DFT results

Cu3Au-type Pt₃V | DFT-PBE | volume: 15.0 Å³ per atom; vs expt.: volume 14.59 Å³/atom (diffraction)
SnSi2C3 (Imm2), sheet, 1 layer | rev-vdW-DF2 (remark: doubtful) | work function: 5.18 eV